First-principles data

compound & symmetry & system & theory & remark & result & experiment \\
\hline
Al5P2AsSb2 & R3m & ordered, space group R3m, 43% unlike pairs & HSE06 & - & total energy minus that of the R3m configuration in which 29% of pairs are unlike 1.724 meV atom⁻¹ & - \\
Ta2MoSi2 & P4/mbm & - & HSE06 & without LO-TO splitting & highest phonon wavenumber at q = 0 (without LO–TO splitting) 478 cm-1 & - \\
La2NOCl & P3m1 & - & PBEsol & - & V/N 20.3 Å³ per atom & - \\
chalcopyrite AgInS2 & I-42d & +0.75% isotropic strain within the (001) plane & r²SCAN & - & V/N 24.7 Å³ per atom & unstrained AgInS2 (I-42d): volume 24.16 Å³/atom (diffraction) \\